monoclinic O5Ta2 (C2/m), +2% biaxial strain in the (100) plane; rVV10; calculated minimum direct band gap: 3.397 eV [experiment: unstrained O5Ta2 (Amm2): band gap = 4.0 eV (powder, diffuse reflectance)]
trigonal Cu2Ni (P-3m1); PBEsol+SOC; calculated band-gap energy: 0.00 eV
Cd2MgSe2Te (Immm); r²SCAN; formation energy from the elements: -0.78 eV/atom
Co3InN (Pm-3m); vdW-DF-cx (remark: doubtful: it includes the strain energy of another functional's geometry); formation energy from the elements: -0.18 eV/atom
Ni3Si (Pm-3m); GGA-PBEsol; density of states within about 0.2 eV of the Fermi energy: 0.554 states/eV per atom; average band velocity magnitude at EF: 1.508 10⁵ m/s; polarization-averaged intraband plasma energy: 1.843 eV; direction-averaged resistivity scaling figure of merit (ρ0λ): 24.26 10⁻¹⁶ Ω m²
orthorhombic Au2Si5Sr2Zn (Amm2); r²SCAN; density of states within about 0.4 eV of the Fermi energy: 0.322 states/eV per atom; arithmetic mean of the Voigt and Reuss shear moduli: 37.22 GPa; Hill-averaged Young's modulus: 96.60 GPa; highest Gamma-point phonon wavenumber of the calculated cell: 351.0 cm^-1; νH: 0.298; longitudinal wave velocity of the polycrystalline aggregate: 4.450 km s⁻¹
hexagonal Ga2O (P6_3mc); r²SCAN; density of states within about 0.2 eV of the Fermi energy: 0.115 states/eV per atom
tetragonal AuNb (P4/mmm); GGA-PBEsol; atomic volume: 17.0 A^3/atom
cubic PtRu (Pm-3m); AM05 (remark: without LO-TO splitting); highest phonon wavenumber at q = 0 (without LO–TO splitting): 173 cm^-1
Si4GeSn3 (Pmm2), at 1 GPa; HSE06; atomic volume: 25.1 A^3/atom
HfPt2Se4Te2 (P-3m1), on the lattice of TiPt2Se4Te2; LDA (VWN) (remark: doubtful); density of states within about 0.2 eV of the Fermi energy: 0.294 states/eV per atom
rhombohedral As2Ga3InP2 (R3m); r²SCAN; atomic volume: 22.8 A^3/atom
Pb2Fe2OS2F2 (I4/mmm), at 2 GPa; r²SCAN (remark: doubtful: the run may have ended in a false, metastable or unconverged electronic or spin state; without LO-TO splitting); highest phonon wavenumber at q = 0 (without LO–TO splitting): 549 cm^-1
rhombohedral AlGaPSb (R3m); r²SCAN; formation energy from the elements: -0.38 eV/atom
rhombohedral ordered Sc0.5Al0.5N (R-3m), at 4 GPa; DD-r2SCANH; calculated band-gap energy: 1.96 eV
rhombohedral BaPbTe2 (R-3m); LDA; electron band mass: 0.19 m₀
KRbNa2S2 (P4mm); MS2; calculated band-gap energy: 3.01 eV
monoclinic ordered InP0.6As0.4 (C2); SCAN+rVV10; calculated minimum direct band gap: 0.570 eV [experiment: InP0.6As0.4 (alloy, F-43m): band gap = 0.93 eV (film, 4 K, photoluminescence)]
tetragonal Al2AsIn2Sb3 (P-4m2); r²SCAN; calculated minimum direct band gap: 0.551 eV
Sc2SiTe (R-3m); PET-OMAD-S (machine-learned potential); atomic volume: 22.2 A^3/atom
monoclinic AlLaZn (C2/m); r²SCAN; density of states within about 0.2 eV of the Fermi energy: 0.670 states/eV per atom; direction-averaged resistivity scaling figure of merit (ρ0λ): 18.75 10⁻¹⁶ Ω m²
tetragonal CdCuZn2 (P4/mmm); SCAN; calculated band-gap energy: 0.00 eV
orthorhombic SiTiZr (Fmmm); GGA-PBEsol; longitudinal wave velocity of the polycrystalline aggregate: 6.933 km s⁻¹; polycrystalline transverse sound velocity: 4.178 km s⁻¹; Debye temperature ΘD from the average sound velocity: 535.6 K
TaNb5Fe2 (I4/mmm); GGA-PBEsol; minimum optical phonon frequency ω_min at the Γ point (imaginary modes negative): 128.5 cm^-1